LiLuS2 (R-3m): theory against experiment

Lattice constant c: calculated: HSE06 hybrid DFT 18.41 Å; r2SCAN meta-GGA 18.44 Å; DFT (PBEsol) 18.17 Å | experiment: 18.41 Å
Lattice constant a: calculated: DFT (PBEsol) 3.779 Å; HSE06 hybrid DFT 3.826 Å; r2SCAN meta-GGA 3.818 Å | experiment: 3.813 Å